First-principles data

r2SCAN meta-GGA run on Ti₅VIr₂ in P4̄m2 finished: density = 9.17 g cm⁻³, energy above the convex hull of competing phases = 38 meV atom⁻¹, cohesive energy (E_coh) = 5.90 eV per atom, D(E_F) = 0.81 per eV per atom
r2SCAN+U run on NaV₂O₄ in Pnma finished: density = 4.43 g cm⁻³, energy above the convex hull of competing phases = -5 meV atom⁻¹
r2SCAN+rVV10 run on Rb₂Ag₂SnTe₄ in P2/c finished: volume = 34.4 Å^3/atom
r2SCAN+rVV10 run on Gd2GeCl2 in P-3m1 finished: density = 5.67 g cm⁻³, energy above the convex hull of competing phases = -29 meV atom⁻¹, cohesive energy (E_coh) = 4.96 eV per atom
r2SCAN meta-GGA run on Ti2Ta2VC5 in I4/mmm finished: density = 9.09 g cm⁻³, D(E_F) = 0.31 per eV per atom
HSE06 hybrid DFT run on KNaPdH₂ in P4/nmm finished: ΔE_f = -0.30 eV per atom
r2SCAN+D4 run on C3H3N3Cl4 in P1 finished: ΔE_f = 0.05 eV per atom
r2SCAN+rVV10 run on LiNbO3-type FeGaO3 in R3c finished: highest magnetic moment on any atom = 3.78 μ_B, magnetic polarization J = 0.00 T, energy by which FM order is favored over the best competing order = -227 meV per magnetic atom; vs measured: FeGaO3 (Pna21): ordered moment 3.9 μB (for Fe, Fe1 site); FeGaO3 (orthorhombic Pc2_1n, Pna21): saturation moment per atom 0.09 μB (ceramic, 5 K, vibrating sample magnetometry)
r2SCAN meta-GGA run on Ra₂ScNbO₆ in Fm3̄m finished: negative of the energy of reaction with solid silicon = 1.13 eV per Si atom, mass of Si taken up in step 1 relative to initial sample mass = 7.6 %
r2SCAN meta-GGA run on K₂V₂Br₅F in Pmn2₁ finished: density = 3.55 g cm⁻³, energy above the convex hull of competing phases = 37 meV atom⁻¹, cohesive energy (E_coh) = 3.66 eV per atom
r2SCAN meta-GGA run on V2H in P42/mnm finished: density = 5.94 g cm⁻³, energy above the convex hull of competing phases = 66 meV atom⁻¹, cohesive energy (E_coh) = 4.02 eV per atom, D(E_F) = 0.63 per eV per atom
DFT (PBE) run on Tb₂Mg in I4/mmm (remark: 4f moments left out) finished: total magnetic moment per atom = 0.11 μB/atom
r2SCAN+U run on FeF₄ in Cmce finished: ΔE_f = -2.07 eV per atom
PBE+U run on HgVCl₄ in Imma finished: density = 3.98 g cm⁻³
r2SCAN meta-GGA run on Zr2TlN in P63/mmc finished: ΔE_f = -1.12 eV per atom
r2SCAN+rVV10 run on Cs₁₀Fe₂O₃Te₅ in P3̄m1 finished: density = 4.02 g cm⁻³, energy above the convex hull of competing phases = 36 meV atom⁻¹, cohesive energy (E_coh) = 3.28 eV per atom
r2SCAN meta-GGA run on Sc₂Pt₂Al in Immm, nonmagnetic calculation finished: volume = 18.2 Å^3/atom
r2SCAN meta-GGA run on LiMn₂AgAs₂ in P4/nmm finished: ΔE_f = -0.45 eV per atom
r2SCAN meta-GGA run on Pd₃B (001) in Pnma finished: surface energy γ = 1.48 J/m²
DFT (PBEsol) run on LiNi₄In in F4̄3m finished: computed energy gap = 0.00 eV
r2SCAN+U run on Ca₂CoO₄ in Cmce finished: volume = 11.3 Å^3/atom
HSE06 hybrid DFT run on Li₆NICl₂ in C2/m finished: volume = 18.6 Å^3/atom
PBEsol+DMFT at 1200 K with a fixed double counting run on Mn₂Co₃NiGe₂ in Pn3̄m, double counting: fixed, kelvin: 1200 finished: percentage of magnetic-ion-derived states at the poorer edge of the DMFT gap E_g, reported as 0 if E_g is zero or set by a wide band = 0.0 %
r2SCAN with spin-orbit coupling run on K₂AgBi in Cmcm finished: valence-band-edge spin splitting calculated with r²SCAN = 0.000 meV, r2SCAN-calculated Rashba SOC parameter α of the VB edge = 0.00 eV Å, CBM spin splitting (r2SCAN) = 0.000 meV, CBM Rashba splitting parameter calculated with r²SCAN = 0.00 eV Å, valence-band-edge valley splitting calculated with r²SCAN = 0.000 meV